Simulation summary

Compound & Space group & System & Functional & V/N [Å3/atom] & expt. \\
\hline
zinc-blende BP & F-43m & - & LDA & 11.3 & volume 11.77 Å³/atom (diffraction) \\
monoclinic MnAsTe$_3$ & C2/m & - & rev-vdW-DF2 & 27.3 & - \\
V2TaNbO8 & Immm & - & SevenNet-0 (machine-learned potential) & 11.7 & - \\
Na2Ni2CS & P4mm & - & LDA & 16.0 & - \\
InAlGa2N3P & #6 & - & SevenNet-0 (machine-learned potential) & 14.6 & - \\
rhombohedral Na$_3$SbSeS$_3$ & R3m & -2.25% biaxial strain in the (0001) plane & PBE & 24.2 & - \\
δ′-dititanium nitride & I4$_1$/amd & -0.5% biaxial strain in the (100) plane & GFN1-xTB (tight binding) & 12.2 & unstrained Ti2N (I41/amd): volume 12.58 Å³/atom (diffraction) \\
ErNi4Ge12 & Im-3 & - & PBE & 17.3 & - \\
tetragonal BaPbZr$_2$O$_6$ & P4/mmm & - & PBEsol & 14.5 & - \\
monoclinic Ag$_3$Au$_2$InSn$_2$ & Pm & -2.4% uniaxial strain along [001] & r2SCAN & 20.6 & - \\
trigonal K$_2$AgF$_3$ & P$\bar{3}$m1 & - & PBEsol & 17.1 & - \\
cubic Ti$_5$SiN$_8$ & F$\bar{4}$3m & - & GFN1-xTB (tight binding) & 9.2 & - \\